Pt₃Pd₂Cu in #164; PET-OMAD-S (machine-learned potential); volume per atom: 14 Å^3/atom
Cu2SnSiP4 in I-4; r2SCAN; volume per atom: 19 Å^3/atom
InGa₄P₃As₂ in #160, pressure: 1.5 GPa; r2SCAN+D4+SOC; volume per atom: 22 Å^3/atom
Sc2PbTiO6 in R3; HSE06; volume per atom: 12 Å^3/atom
chalcostibite copper antimony disulphide; PET-OMAD-S (machine-learned potential); volume per atom: 20 Å^3/atom; vs measured: volume 20.69 Å³/atom (diffraction)
RuAl₇ in #123; r2SCAN; volume per atom: 15 Å^3/atom
Cu₂Al₂SeSTe₂ in #5; PBEsol; volume per atom: 23 Å^3/atom
Mg3CaO4 in Pmmm; rigid-ion Morse (force field); volume per atom: 11 Å^3/atom
Mo3S3Se2Te in Cm, -1.5% biaxial strain in the (001) plane; HSE06+D3(BJ); volume per atom: 18 Å^3/atom
CsRb2Ir3S6 in Cm, -2% biaxial strain in the (001) plane; MS-B86bl; volume per atom: 21 Å^3/atom
Nb4Co3Ir in I4/mmm, -1.5% uniaxial strain along [110]; HSE06; volume per atom: 14 Å^3/atom
Ti₃Al₅ in #65; MS2; volume per atom: 16 Å^3/atom
lanthanum diselenide (LaSe₂) in #71, biaxially strained by +2.25% in the (010) plane; r2SCAN; volume per atom: 31 Å^3/atom
KTiF₂BrCl in #139; SevenNet-0 (machine-learned potential); volume per atom: 23 Å^3/atom
VPd2Au in P4/mmm; PBEsol; volume per atom: 15 Å^3/atom
Nb₃Cr in #71; r2SCAN; volume per atom: 16 Å^3/atom
ordered Sr₀.₅Ba₀.₅ in #221; HSE06; volume per atom: 62 Å^3/atom
B3 beryllium selenide, biaxially strained by -2.4% in the (111) plane; PBEsol; volume per atom: 16 Å^3/atom
TaMo₅ in #10; PBEsol; volume per atom: 16 Å^3/atom
CaCu₂Si₂N in #69; HSE12; volume per atom: 15 Å^3/atom
CdHe₂TiF₆ in #225; r2SCAN; volume per atom: 14 Å^3/atom
Pb₂CdS₂Se in #164; optB88-vdW; volume per atom: 26 Å^3/atom
Ta₅W in #12; LDA; volume per atom: 17 Å^3/atom
Al₃InPAsSb₂ in #38; PET-OMAD-S (machine-learned potential); volume per atom: 26 Å^3/atom